Calculated properties

Task: estimate the GGA-PBE result for Cd2SSe [Pm].
Answer: computed widest gap near the Fermi level 0.708 eV and computed gap between filled and empty levels 0.708 eV

Q: What does revPBE+D3(BJ) give for indium aluminum antimonide (InAl2Sb3) [P3m1, trigonal]?
A: The computed widest gap near the Fermi level is 0.480 eV and the computed gap between filled and empty levels is 0.480 eV.

Q: What does HSE06@PBE give for a Pb_Hg center (site 3 of 3) in mercury zinc sulfide (Hg3Zn5S8) [P3m1, trigonal] (1 in 9)?
A: The computed widest gap near the Fermi level is 1.414 eV and the computed gap between filled and empty levels is 1.414 eV.

Q: What does GFN1-xTB (tight binding) give for B substituting for C (site 5 of 8) in 24R-SiC [R3m] (12.5% B)?
A: The computed widest gap near the Fermi level is 0.201 eV and the computed gap between filled and empty levels is 0.000 eV.
Measurements on undoped SiC (24-layer polytype, R3m) find a band gap of 2.73 eV (optical).

Q: What does r²SCAN give for a neutral Sn-on-Si antisite (site 1 of 2) in SnSiC2 [P3m1] (32-atom cell)?
A: The computed widest gap near the Fermi level is 1.471 eV and the computed gap between filled and empty levels is 1.471 eV.

Task: estimate the rSCAN result for an Al_C center in K2CaC2O6 [R-3m, rhombohedral] (25% Al) (remark: doubtful: the moment doesn't fit the electron count, so bands are partly filled on this k-mesh).
Answer: computed widest gap near the Fermi level 4.184 eV and computed gap between filled and empty levels 0.000 eV

Task: estimate the PBE0 result for indium gallium aluminum selenide (InGaAl2Se6) [R3, rhombohedral].
Answer: computed widest gap near the Fermi level 1.784 eV and computed gap between filled and empty levels 1.784 eV

Q: What does DFT-LDA give for a Zn_Tl center in tetragonal TlInSe2 (25% Zn)?
A: The computed widest gap near the Fermi level is 0.929 eV and the computed gap between filled and empty levels is 0.000 eV.
Experimentally, undoped TlInSe2 (I4/mcm) has a band gap of 1.18 eV (300 K, optical absorption edge).

Task: estimate the GGA-PBE result for Bi substituting for Sb in pyrargyrite Ag3SbS3 [R3c] (1 in 4).
Answer: computed widest gap near the Fermi level 0.472 eV and computed gap between filled and empty levels 0.472 eV
Experimentally, undoped Ag3SbS3 (pyrargyrite, R3c) has a band gap of 1.8 eV.

Q: What does GGA-PBE give for a neutral V_Si center (4-fold site) in Ge3Si3N8 [Imm2, orthorhombic] (28-atom cell)?
A: The computed widest gap near the Fermi level is 1.691 eV and the computed gap between filled and empty levels is 0.000 eV.

Q: What does rSCAN give for a Mg_Sr center in barium strontium sulfide (Ba3SrS4) [Pm-3m, cubic] (1 in 4)?
A: The computed widest gap near the Fermi level is 2.639 eV and the computed gap between filled and empty levels is 2.639 eV.

Q: What does PBE0 give for SrPbHfTiO6 [I-4]?
A: The computed widest gap near the Fermi level is 4.579 eV and the computed gap between filled and empty levels is 4.579 eV.

Task: estimate the HSE result for a Fe_Ga center (site 4 of 4) in Ga4Te3S [P1, triclinic] (1 in 16) (remark: doubtful).
Answer: computed widest gap near the Fermi level 0.824 eV and computed gap between filled and empty levels 0.824 eV

Q: What does r²SCAN give for indium aluminum oxide (In3AlO6) [R3, rhombohedral]?
A: The computed widest gap near the Fermi level is 2.413 eV and the computed gap between filled and empty levels is 2.413 eV.

Q: What does r²SCAN give for hafnium tin sulfide (HfSnS4) [Imma, orthorhombic]?
A: The computed widest gap near the Fermi level is 0.738 eV and the computed gap between filled and empty levels is 0.738 eV.

Task: estimate the PBE+D3(BJ) result for an As_Te center in Cd2STe [P-4m2, tetragonal] (1 in 8).
Answer: computed widest gap near the Fermi level 0.475 eV and computed gap between filled and empty levels 0.000 eV